Computed values

trigonal barium silicide [No. 164], at 4 GPa
functional: r²SCAN
phonon resistivity ρph perpendicular to c at T = 300 K: 21.48 μΩ·cm
c-axis electron-phonon resistivity at 300 K: 42.23 μΩ·cm
electron-phonon coupling parameter: 0.393
electronic mean free path ℓ at 300 K: 8.808 nm

AlB2 [P6/mmm]
functional: r²SCAN
phonon resistivity ρph perpendicular to c at T = 300 K: 4.195 μΩ·cm
c-axis electron-phonon resistivity at 300 K: 3.504 μΩ·cm
electron-phonon coupling parameter: 0.473
electronic mean free path ℓ at 300 K: 27.40 nm

AlAuBa₂ [No. 156], at the lattice parameters of Ba₂MgAu
functional: r²SCAN
phonon resistivity ρph perpendicular to c at T = 300 K: 173.5 μΩ·cm
c-axis electron-phonon resistivity at 300 K: 170.0 μΩ·cm
electron-phonon coupling parameter: 0.841
electronic mean free path ℓ at 300 K: 1.812 nm

AuMgY₂ [No. 123]
functional: r²SCAN
phonon resistivity ρph perpendicular to c at T = 300 K: 36.47 μΩ·cm
c-axis electron-phonon resistivity at 300 K: 57.37 μΩ·cm
electron-phonon coupling parameter: 0.545
electronic mean free path ℓ at 300 K: 3.637 nm

Hf2GaZn3 [R-3m]
functional: r²SCAN
phonon resistivity ρph perpendicular to c at T = 300 K: 27.65 μΩ·cm
c-axis electron-phonon resistivity at 300 K: 26.65 μΩ·cm
electron-phonon coupling parameter: 0.357
electronic mean free path ℓ at 300 K: 4.873 nm

RuO2 [P42/mnm]
functional: r²SCAN
phonon resistivity ρph perpendicular to c at T = 300 K: 30.10 μΩ·cm
c-axis electron-phonon resistivity at 300 K: 36.12 μΩ·cm
electron-phonon coupling parameter: 0.619
electronic mean free path ℓ at 300 K: 5.500 nm
lab value: resistivity = 35 μΩ cm, resistivity = 36 μΩ cm (along c, 295 K, AC four-probe)

Mg2CuSn [P4/mmm], on the lattice of Mg2AuSn
functional: r²SCAN
remark: doubtful
phonon resistivity ρph perpendicular to c at T = 300 K: 10.20 μΩ·cm
c-axis electron-phonon resistivity at 300 K: 11.65 μΩ·cm
electron-phonon coupling parameter: 0.612
electronic mean free path ℓ at 300 K: 9.009 nm

Al₂Ni₃PdZr₂ [No. 156]
functional: r²SCAN
phonon resistivity ρph perpendicular to c at T = 300 K: 23.83 μΩ·cm
c-axis electron-phonon resistivity at 300 K: 38.27 μΩ·cm
electron-phonon coupling parameter: 0.472
electronic mean free path ℓ at 300 K: 4.551 nm

WV3N4 [P3m1]
functional: r²SCAN
remark: doubtful
phonon resistivity ρph perpendicular to c at T = 300 K: 104.1 μΩ·cm
electronic mean free path ℓ at 300 K: 1.553 nm

Ti2AgPdGa2 [P-6m2]
functional: r²SCAN
phonon resistivity ρph perpendicular to c at T = 300 K: 84.41 μΩ·cm
c-axis electron-phonon resistivity at 300 K: 19.14 μΩ·cm
electron-phonon coupling parameter: 0.644
electronic mean free path ℓ at 300 K: 2.695 nm

Mg2NbAg3 [P4/mmm], on the lattice of Mg2NbPd3
functional: GGA-PBEsol
phonon resistivity ρph perpendicular to c at T = 300 K: 6.457 μΩ·cm
c-axis electron-phonon resistivity at 300 K: 18.85 μΩ·cm
electronic mean free path ℓ at 300 K: 14.93 nm

LaRh2B2N [I4/mmm]
functional: r²SCAN
phonon resistivity ρph perpendicular to c at T = 300 K: 10.75 μΩ·cm
c-axis electron-phonon resistivity at 300 K: 10.28 μΩ·cm
electron-phonon coupling parameter: 0.212
electronic mean free path ℓ at 300 K: 20.54 nm

CTeZr₂ [No. 194], at the lattice parameters of Zr₂BTe
functional: r²SCAN
phonon resistivity ρph perpendicular to c at T = 300 K: 24.65 μΩ·cm
c-axis electron-phonon resistivity at 300 K: 34.35 μΩ·cm
electron-phonon coupling parameter: 0.202
electronic mean free path ℓ at 300 K: 12.72 nm

AlAuC₂Nb₄ [No. 187]
functional: r²SCAN
phonon resistivity ρph perpendicular to c at T = 300 K: 21.99 μΩ·cm
c-axis electron-phonon resistivity at 300 K: 96.67 μΩ·cm
electron-phonon coupling parameter: 0.376
electronic mean free path ℓ at 300 K: 6.372 nm

InS₂Ta [No. 187], +1.2% strain applied along the [0001] axis
functional: GGA-PBEsol
phonon resistivity ρph perpendicular to c at T = 300 K: 34.25 μΩ·cm
c-axis electron-phonon resistivity at 300 K: 42.42 μΩ·cm
electron-phonon coupling parameter: 0.445
electronic mean free path ℓ at 300 K: 7.276 nm

LiNiP [No. 129], at the lattice parameters of RhNiP
functional: r²SCAN
phonon resistivity ρph perpendicular to c at T = 300 K: 20.00 μΩ·cm
c-axis electron-phonon resistivity at 300 K: 29.51 μΩ·cm
electron-phonon coupling parameter: 0.521
electronic mean free path ℓ at 300 K: 3.976 nm